Simulation summary

We ran rVV10 on ZrTi$_2$S$_3$Se$_3$ (P3m1) and found that its volume per atom is 22.1 Å^3/atom. We ran mBEEF on BaZn$_2$SnGe (Imm2) and found that its volume per atom is 24.1 Å^3/atom. We ran optB88-vdW on Hf2TiTe6 (C2/m) and found that its volume per atom is 30.7 Å^3/atom. We ran r2SCAN+rVV10 on 1T-manganese diselenide (P$\bar{3}$m1) (+0.75% biaxial strain in the (0001) plane) and found that its volume per atom is 21.0 Å^3/atom. In experiments on unstrained MnSe2 (Pa-3), the volume is 22.02 Å³/atom (diffraction). We ran GFN1-xTB (tight binding) on ordered Sn$_{0.5}$Ge$_{0.2}$Si$_{0.3}$ (Imm2) (-1.6% biaxial strain in the (100) plane) and found that its volume per atom is 27.3 Å^3/atom. When Li$_3$ScAs$_2$ (P$\bar{3}$m1) is calculated with PBEsol, the volume per atom is 15.6 Å^3/atom. When Fr$_6$H$_2$BrCl$_3$ (Cm) is calculated with r²SCAN, the volume per atom is 43.2 Å^3/atom. When Mg$_2$ScPd$_3$ (P4/mmm) is calculated with rev-vdW-DF2, the volume per atom is 16.8 Å^3/atom. We ran MACE-MPA-0 (machine-learned potential) on CdLuAlSe3Te (P1) and found that its volume per atom is 31.5 Å^3/atom. We ran r²SCAN on Sc2ZnSnN4 (Pm) and found that its volume per atom is 14.0 Å^3/atom. We ran PET-OMAD-S (machine-learned potential) on TiIrRuCu (Pmmm) and found that its volume per atom is 13.3 Å^3/atom. When L12 Ni3Sn (Pm-3m) is calculated with r2SCAN+rVV10, the volume per atom is 12.4 Å^3/atom. As measured, Ni3Sn (Pm-3m) has a volume of 13.03 Å³/atom (diffraction). We ran MACE-MPA-0 (machine-learned potential) on Ca$_2$HfTaN$_4$ (P2/m) and found that its volume per atom is 12.7 Å^3/atom. When SrCu$_3$Si$_2$ (P6/mmm) is calculated with vdW-DF2, the volume per atom is 18.2 Å^3/atom. We ran r²SCAN on Ca$_2$Ti$_3$O$_8$ (C2/m) (at 15 GPa) and found that its volume per atom is 11.2 Å^3/atom. When Pd$_2$Si$_3$ (P6$_3$/mmc) (+2.4% uniaxial strain along [0001]) is calculated with PBEsol, the volume per atom is 15.7 Å^3/atom. When Sr4CuAu (P4/mmm) is calculated with PBEsol, the volume per atom is 35.3 Å^3/atom. We ran SevenNet-0 (machine-learned potential) on BaInGe (C2/m) and found that its volume per atom is 30.9 Å^3/atom. When Sn$_3$SeS$_5$ (P3m1) is calculated with r2SCAN+D3(BJ), the volume per atom is 23.5 Å^3/atom. When ordered In$_{0.25}$Ga$_{0.75}$P$_{0.25}$As$_{0.75}$ (Pmm2) is calculated with HISS, the volume per atom is 23.1 Å^3/atom. We ran PBEsol on potassium hexafluoroniobate (Fm$\bar{3}$m) and found that its volume per atom is 23.3 Å^3/atom. Experiment gives KNbF6 (P-4c2) a volume of 16.85 Å³/atom (diffraction). When cerium oxytelluride (P$\bar{3}$m1) is calculated with r²SCAN, the volume per atom is 21.7 Å^3/atom. In experiments on Ce2O2Te (I4/mmm), the volume is 21.57 Å³/atom (diffraction). When ordered Sn$_{0.5}$Ge$_{0.5}$Te (P4/mmm) is calculated with SCAN+rVV10, the volume per atom is 28.7 Å^3/atom. When tricopper antimonide (I4/mmm) is calculated with HSE06, the volume per atom is 14.9 Å^3/atom. When Mo$_6$AgNi (Pm$\bar{3}$) is calculated with MACE-MPA-0 (machine-learned potential), the volume per atom is 15.4 Å^3/atom. We ran PBEsol on Sc$_2$AuGa$_3$ (P3m1) and found that its volume per atom is 17.8 Å^3/atom. When rock-salt NaCl (Fm-3m) is calculated with PBEsol, the volume per atom is 21.9 Å^3/atom. Measurements on it find a volume of 22.42 Å³/atom (295 K, diffraction). When ordered Mo$_{0.5}$W$_{0.5}$Se$_3$ (P4/n) is calculated with PBEsol (remark: doubtful: it relaxed to a cell whose proportions differ from the given one's by over 8%), the volume per atom is 28.1 Å^3/atom. We ran MS-PBEl on InBiO$_4$ (Cmcm) and found that its volume per atom is 15.9 Å^3/atom. When Zr8AlIn (P4/m) is calculated with LDA, the volume per atom is 20.8 Å^3/atom. When Ti$_2$TaS$_5$Se (P3m1) (at 6 GPa) is calculated with HSE06+D3(BJ), the volume per atom is 16.7 Å^3/atom. When ordered SnS$_{0.6}$Te$_{0.4}$ (C2/m) is calculated with r²SCAN, the volume per atom is 27.7 Å^3/atom.